Simulation summary

non-SCC DFTB (tight binding) gives orthorhombic tridymite (SiO2) [C2221] (-2% uniaxial strain along [001]) a volume of 14 Å³ per atom. As measured, unstrained SiO2 (C2221) has a volume of 15.08 Å³/atom (diffraction).